Simulation summary

Compound & Symmetry & Case & experiment & Functional & Result \\
\hline
zinc indate & Cmcm & - & - & DFT-r2SCAN & E$_f$ -1.62 eV/atom \\
SrPt2Zn3 & P6/mmm & - & - & DFT-r2SCAN & lattice parameter a 5.584 Å; lattice parameter c 4.077 Å; crystal density 10.17 g/cm3; mean NN distance 2.703 Å \\
CoPtSi$_4$ & P4/mmm & - & - & DFT-r2SCAN & atomic volume 14.1 A^3/atom \\
BaAg2HfSe2S2 & C2 & - & - & PET-OMat-S+D3(BJ) (machine-learned potential) & atomic volume 25.9 A^3/atom \\
3R-molybdenum(IV) telluride & - & under 1.5 GPa & MoTe2 (P63/mmc) at ambient pressure: smallest direct gap 1.06 eV (spectroscopic ellipsometry) & DFT-HSE06 & theoretical direct band gap 1.534 eV \\
CuTeY$_2$ & R3m & lattice parameters set to Y$_2$PdTe values & - & DFT-PBEsol & bulk resistivity at room temperature 93.4 μΩ-cm \\
AlCsSSe & Ama2 & uniaxially strained by +1% along [001] & - & DFT-HSE06 & atomic volume 37.2 A^3/atom \\
Bi$_2$CuGa$_3$Te$_2$ & P$\bar{4}$m2 & - & - & DFT-r2SCAN & crystal density 6.603 g/cm3; mean NN distance 2.667 Å; lattice parameter a 4.401 Å; lattice parameter c 12.28 Å; mean Bi-site bond distance (CN = 4) 2.724 Å \\
Zn4GaAl & Pmmm & - & - & DFT-PBEsol & lowest zone-centre optic mode frequency (negative when imaginary) 63.04 cm^-1 \\
LiPbPtY & F$\bar{4}$3m & - & - & DFT-PBEsol & elastic constant C$_{44}$ 64.93 GPa; VRH Poisson's ratio 0.287; isotropic aggregate V$_P$ 3.809 km/s; transverse sound velocity v$_t$ of the polycrystalline aggregate 2.083 km/s; elastic Debye temperature θ$_D$ 258.7 K \\
Al$_3$W & Pm$\bar{3}$m & - & - & HISS+SOC & lowest zone-centre optic mode frequency (negative when imaginary) 193.4 cm^-1 \\
Nb2Ti2CN & Pm & - & - & PET-OMat-S (machine-learned potential) & bulk modulus 199 GPa \\
Cl$_4$CuGa & I$\bar{4}$ & biaxially strained by +2% in the (001) plane & - & DFT-PBEsol & strain energy 0.379 meV per atom; average of the two in-plane principal stresses (tension taken as positive) 0.121 GPa \\
MgCu2GeTe4 & I-42m & - & - & vdW-DF-cx & lowest zone-centre optic mode frequency (negative when imaginary) 48.07 cm^-1 \\
TiMo2AlC2 & P63/mmc & - & - & DFT-PBEsol & lowest zone-centre optic mode frequency (negative when imaginary) 69.92 cm^-1; basal-plane ρ$_e$-ph at room temperature 35.88 μΩ-cm; c-axis electron-phonon resistivity at room temperature 83.91 μΩ-cm; EPC constant λ 0.457; conduction-electron mean free path at room temperature 3.936 nm \\
Ba$_3$O$_9$SrTa$_2$ & P$\bar{3}$m1 & biaxially strained by -1.2% in the (10$\bar{1}$0) plane & unstrained Ba3O9SrTa2 (P63/mmc): volume 16.34 Å³/atom (diffraction) & TM & atomic volume 15.4 A^3/atom \\